HoZn3 (Pnma): theory against experiment

### Volume
| source | value | notes |
|---|---|---|
| DFT-r2SCAN | 17.69 Å³/atom | calculated |
| lab | 18.45 Å³/atom | diffraction |